1. Ga3AlAsSb3 [Pmm2], under biaxial strain of -2.4% in the (100) plane: r2SCAN (remark: without LO-TO splitting) highest zone-center phonon frequency 347 cm⁻¹
2. Pt2CoAl3 [P4/mmm], -0.75% [110] uniaxial strain: HISS (remark: without LO-TO splitting) highest zone-center phonon frequency 408 cm⁻¹
3. beta-CoAl, shear strain of +3% between the [001] and [110] directions: PBEsol (remark: without LO-TO splitting) highest zone-center phonon frequency 365 cm⁻¹
4. Na2TeI6 [P-31m]: MACE-MPA-0+D3(BJ) (machine-learned potential) (remark: without LO-TO splitting) highest zone-center phonon frequency 153 cm⁻¹
5. In4Sb3Bi [P-43m], +1.5% biaxial strain in the (001) plane: BEEF-vdW (remark: without LO-TO splitting) highest zone-center phonon frequency 151 cm⁻¹
6. MgLaCuP2 [P3m1]: PBEsol (remark: without LO-TO splitting) highest zone-center phonon frequency 376 cm⁻¹
7. Co3Si [Pm-3m], under biaxial strain of +1.5% in the (111) plane: AM05 (remark: without LO-TO splitting) highest zone-center phonon frequency 352 cm⁻¹
8. SnS2 [Fd-3m], -3.6% strain along the [001] axis, no transverse cell relaxation: LDA (remark: without LO-TO splitting) highest zone-center phonon frequency 328 cm⁻¹ [experiment: unstrained SnS2 (P-3m1): highest zone-centre phonon 339 cm⁻¹ (single crystal, room-temperature far-infrared reflectivity)]
9. Ti2W3CN4 [P3m1]: PBEsol (remark: without LO-TO splitting) highest zone-center phonon frequency 721 cm⁻¹
10. MgTl2Te4 [R-3m]: r2SCAN+D3(BJ) (remark: without LO-TO splitting) highest zone-center phonon frequency 221 cm⁻¹
11. Sc2PbHfO6 [R3]: r2SCAN (remark: without LO-TO splitting) highest zone-center phonon frequency 670 cm⁻¹
12. Y2Rh6BC [Fm-3m]: r2SCAN (remark: without LO-TO splitting) highest zone-center phonon frequency 628 cm⁻¹
13. LaZn2Sb [P4/mmm]: MACE-MPA-0 (machine-learned potential) (remark: without LO-TO splitting) highest zone-center phonon frequency 132 cm⁻¹
14. Ag2HgGeS3Te [Cm], +3% biaxial strain in the (001) plane, other dimensions held: PBEsol (remark: without LO-TO splitting) highest zone-center phonon frequency 326 cm⁻¹
15. La3ZnN3 [P4/mmm]: PET-OMat-S (machine-learned potential) (remark: without LO-TO splitting) highest zone-center phonon frequency 486 cm⁻¹
16. LiTlS [P3m1]: r2SCAN (remark: without LO-TO splitting) highest zone-center phonon frequency 373 cm⁻¹
17. Ta2TiCo9 [P-3m1], (0001)-plane biaxial strain: +3%, cell clamped out of plane: PET-MAD-S 1.6 (machine-learned potential) (remark: without LO-TO splitting) highest zone-center phonon frequency 263 cm⁻¹
18. Cu7Ag [Fm-3m]: r2SCAN (remark: without LO-TO splitting) highest zone-center phonon frequency 265 cm⁻¹
19. CaPd2Sn [R-3m], +4.5% uniaxial strain along [1-100]: PBEsol (remark: without LO-TO splitting) highest zone-center phonon frequency 234 cm⁻¹
20. VP [Cmcm]: SevenNet-l3i5 (machine-learned potential) (remark: doubtful: it relaxed to a cell whose proportions differ from the given one's by over 8%; without LO-TO splitting) highest zone-center phonon frequency 356 cm⁻¹
21. Li3Ga [Fm-3m], under biaxial strain of -1.2% in the (110) plane: PBEsol (remark: without LO-TO splitting) highest zone-center phonon frequency 405 cm⁻¹
22. LaTiCu2Ga [I-4m2]: PET-MAD-S 1.6 (machine-learned potential) (remark: without LO-TO splitting) highest zone-center phonon frequency 217 cm⁻¹
23. HgSc2Se2Te2 [C2]: PBEsol (remark: without LO-TO splitting) highest zone-center phonon frequency 279 cm⁻¹
24. CrB [Cmcm]: HSE06 (remark: without LO-TO splitting) highest zone-center phonon frequency 845 cm⁻¹